DFT results

HISS gives PbSn2Si5 (space group Cm, #8) a calculated energy band gap of 0.68 eV. GFN1-xTB (tight binding) predicts that AlGa2InP4 (space group C2/m, #12) (remark: without LO-TO splitting) has an ω_max(Γ) of 269 1/cm. vdW-DF2 predicts that B2NP (space group P-4m2, #115) (ε_biax = +1.2% in the (110) plane) has a mean atomic volume of 9.2 Å^3/atom. hybrid DFT (HSE06) predicts that MgZnCd2Te4 (space group Cm) (+1.5% biaxial strain in the (010) plane) has a calculated energy band gap of 1.80 eV. hybrid DFT (HSE06) gives Al2In2N3Sb (space group Cm, #8) a lowest optical phonon frequency at Γ (imaginary shown as negative) of 77.95 1/cm. DFT (LDA) predicts that hexagonal zinc telluride (space group P63mc, #186) ([11-20] axis strained by +1.5%, remaining dimensions unchanged) has a strain-induced change in total energy of 1.585 meV/atom and a stress along the uniaxial loading direction (positive for tension) of 1.354 GPa. DFT (r2SCAN) predicts that Pt2W5Mo (space group C2/m, #12) has a crystal density of 18.56 g/cm^3, a nearest-neighbor distance averaged over all atoms of 2.687 Å, a unit-cell parameter a of 5.398 Å, a cell length b of 8.374 Å, a c lattice constant of 5.609 Å and an interaxial angle β in the conventional cell of 97.26 °. DD-RSH-CAM predicts that LuNbO4 (space group P4/nbm) has a calculated energy band gap of 6.34 eV. DFT (LDA) predicts that SnMgP2O8 (space group C2/m, #12) (remark: doubtful) has a directionally averaged hole effective mass (harmonic mean) of 1.957 m0. HISS gives CuLaGe (space group P-6m2, #187) a calculated energy band gap of 0.00 eV. DFT-PBEsol predicts that Y2CaTe3 (space group P-3m1, #164) has a mean atomic volume of 29.0 Å^3/atom. DFT-PBEsol gives Cu3Ge (space group I4/mmm) a ρ_0λ within the basal plane of 8.638 10⁻¹⁶ Ω m², a ρ_0 × λ (∥ c) of 11.92 10⁻¹⁶ Ω m² and an E − E(Pm-3m) of 0.34 meV/atom. DFT-PBEsol predicts that Hf2Si (dihafnium silicide) (space group I4/mcm, #140) has a lowest optical phonon frequency at Γ (imaginary shown as negative) of 108.8 1/cm. DFT (r2SCAN) gives Pb2CrO4 (space group I4/mmm) an E_form of -1.56 eV per atom. SCAN predicts that NaIrTe2 (space group P63/mmc) (remark: doubtful: it includes the strain energy of another functional's geometry) has an E_form of -0.56 eV per atom. DFT-PBEsol gives CdFrICl2 (space group P4/mmm, #123) a directionally averaged hole effective mass (harmonic mean) of 0.664 m0, an arithmetic mean of the Voigt and Reuss shear moduli of 13.73 GPa, a Young's modulus E in the Hill approximation of 35.84 GPa, a max. Γ phonon freq. (computed cell) of 184.8 1/cm, a ν_H of 0.305 and an aggregate compressional wave velocity V_P of 3.013 km/s. DFT-PBEsol predicts that CoMnTe (space group F-43m, #216) (ε_[111] = +3%, uniaxial) (remark: without LO-TO splitting) has an ω_max(Γ) of 253 1/cm. r2SCAN+D3(BJ)-ATM predicts that MgSiO3 post-perovskite (space group Cmcm) (+1.12% shear strain between [010] and [100]) has a strain-induced change in total energy of 0.274 meV/atom and a shear stress σ_s of 0.972 GPa. DFT-PBEsol gives TlYSe2 (space group P63/mmc, #194) a directionally averaged long-wavelength refractive index of 2.938. DFT-PBEsol gives AlIn2YN4 (space group Cmmm, #65) (remark: without LO-TO splitting) an ω_max(Γ) of 597 1/cm. hybrid DFT (HSE06) predicts that ZnCaOSe (space group P63mc, #186) (lattice parameters set to CaZnOS values) has a calculated minimum direct band gap of 3.456 eV. DFT (r2SCAN) gives MoCs2OBr5 (space group I4mm, #107) (biaxially strained by +3% in the (001) plane, cell otherwise fixed) a net magnetic moment μ of 0.11 μB per atom. HSE12s predicts that Ga6RhSr (space group P4/mmm, #123) has a calculated energy band gap of 0.00 eV. DFT (r2SCAN) predicts that Sn2CdPb3Te6 (space group Amm2, #38) has a unit-cell parameter a of 6.427 Å, a cell length b of 6.434 Å, a c lattice constant of 19.18 Å, a crystal density of 7.272 g/cm^3 and a nearest-neighbor distance averaged over all atoms of 3.110 Å. DFT (r2SCAN) predicts that Al4CuPtRh2 (space group C222, #21) has a crystal density of 8.705 g/cm^3, a nearest-neighbor distance averaged over all atoms of 2.563 Å, a unit-cell parameter a of 5.158 Å, a cell length b of 8.163 Å, a c lattice constant of 5.186 Å and a mean distance d_avg of the 14 nearest atoms from the Rh site of 2.782 Å. DFT (LDA) gives GaAl2P3 (space group P3m1) a mean atomic volume of 20.1 Å^3/atom. DFT-PBEsol gives MoIr2Cu (space group P4/mmm) a bulk resistivity at room temperature of 13.5 μΩ·cm. DFT (LDA) gives SrTe (space group P63/mmc) a calculated energy band gap of 1.55 eV. In the lab, SrTe (Fm-3m) shows a smallest direct gap of 3.6 eV (optical spectroscopy). DFT-PBEsol predicts that Bi2Pt2LaBa (space group P-3m1, #164) has an average DOS within approximately ±0.2 eV of the Fermi level of 0.590 states/eV per atom, an arithmetic mean of the Voigt and Reuss shear moduli of 17.38 GPa, a Young's modulus E in the Hill approximation of 47.79 GPa, a c11 of 114.2 GPa, a c12 of 90.74 GPa and a c13 of 45.91 GPa. DFT (r2SCAN) predicts that InCuNO (space group Pmc21, #26) has a lowest optical phonon frequency at Γ (imaginary shown as negative) of 62.86 1/cm. DFT (r2SCAN) gives CaSr3Sb4N4 (space group Cm, #8) a calculated energy band gap of 0.00 eV. TPSS predicts that MgAgAs-type PtTiGe (ε_biax = -3% in the (110) plane) has a strain-induced change in total energy of 29.58 meV/atom and a mean in-plane normal stress in the tension-positive convention of -9.207 GPa.